Calculated properties

BaAg₄Zn (space group P-6m2) by DFT-PBEsol -> mean atomic volume 21.3 Å^3/atom
Sc5Ir4In (space group P4/mmm) by vdW-DF3-opt1 -> mean atomic volume 17.6 Å^3/atom
Sr4N2FBr (space group C2/m) by hybrid DFT (HSE06) -> mean atomic volume 21.7 Å^3/atom
BaVRuO₆ (space group P312) by hybrid DFT (HSE06) (remark: not the ground state) -> mean atomic volume 14.3 Å^3/atom
LuTlPo₂ (space group R-3m) by optB88-vdW -> mean atomic volume 36.4 Å^3/atom
SrBi₂S₆ (space group P-31m) by r²SCAN+D3(BJ) -> mean atomic volume 27.6 Å^3/atom
LaZn₃Si (space group Fmm2) by hybrid DFT (HSE06) -> mean atomic volume 19.1 Å^3/atom
Pd₃Pb (space group R-3m) by AM05 -> mean atomic volume 16.5 Å^3/atom [experiment: Pd3Pb (Pm-3m): volume 16.16 Å³/atom (diffraction)]
Zr5W (space group P-1) by DFT (r2SCAN) -> mean atomic volume 21.9 Å^3/atom
Zr₇NbNi (space group Fmm2) by DFT-PBEsol -> mean atomic volume 20.0 Å^3/atom
TiNi₂Al (space group Fm-3m) by DFT-PBEsol -> mean atomic volume 12.4 Å^3/atom
VZnPt₇ (space group Imm2) by HISS -> mean atomic volume 14.5 Å^3/atom
antifluorite Mg₂Ge (space group Fm-3m) by DFT (r2SCAN) -> mean atomic volume 21.4 Å^3/atom
PtBiSe (space group Pmn21) by DFT-PBEsol -> mean atomic volume 23.3 Å^3/atom
InGaS2 (space group I4/mcm) by DFT (r2SCAN) -> mean atomic volume 23.5 Å^3/atom
ScCoC₂ (space group P4/nmm) by DFT-PBEsol -> mean atomic volume 9.8 Å^3/atom
Ba₂Ga₃Al₄Si (space group P-4m2) by DFT (r2SCAN) -> mean atomic volume 22.5 Å^3/atom
CrBO4 (space group I-4) by MS1 -> mean atomic volume 12.8 Å^3/atom
Cs₃RbAu₂P₂ (space group Pm) by DFT-PBEsol -> mean atomic volume 32.6 Å^3/atom
Al₄As₃P (space group Pm-3m) by DFT (r2SCAN) -> mean atomic volume 17.6 Å^3/atom
LiInSe₂ (space group R-3m) by DFT-PBEsol -> mean atomic volume 21.1 Å^3/atom
LiTiFePt (space group F-43m) by PET-OMat-S (machine-learned potential) -> mean atomic volume 13.3 Å^3/atom
Ba₃SiGe₂O₉ (space group R-3m) by rigid-ion Morse (force field) -> mean atomic volume 12.9 Å^3/atom
Hf₄RuZn₃ (space group P4/mmm) by DFT-PBEsol -> mean atomic volume 17.1 Å^3/atom